First-principles data

Compound; Symmetry; System; Theory; Result; measured
Pt2AuIn; P4/mmm; -; DFT-PBEsol; "density of electronic states g(E) within roughly 0.2 eV on either side of the Fermi level 0.178 states/eV per atom; mean carrier speed at the Fermi energy 5.061 10⁵ m/s"; -
rhombohedral In6AlN6Sb; R3m; -; DFT-HSE06; density of electronic states g(E) within roughly 0.4 eV on either side of the Fermi level 0.085 states/eV per atom; -
cubic yttrium niobate; F-43m; -; DFT-PBEsol; static dielectric constant ε0 4.2; -
trigonal InGa5As6; P31m; under uniaxial strain of +3% in the [11-20] direction, other dimensions fixed; DFT-HSE06; "calculated minimum vertical band gap 0.716 eV; total energy per atom referenced to zero strain 8.410 meV atom⁻¹; axial stress under uniaxial loading (tensile positive) 3.688 GPa"; -
trigonal BaIrPdO6; P312; (0001) plane strained biaxially by -2.4%, remaining dimensions unchanged; BLYP; net spin moment 0.33 μ_B/atom; -
Co3Si; Pm-3m; -0.75% biaxial strain in the (111) plane; HISS; lowest optical phonon frequency at Γ (imaginary shown as negative) 190.2 cm⁻¹; -
AlB2-type manganese diboride; -; -; DFT-r2SCAN; cell volume per atom 7.9 Å³/atom; volume 7.92 Å³/atom (diffraction)
cubic ScAuZnAl; F-43m; -; DFT (LDA); cell volume per atom 16.0 Å³/atom; -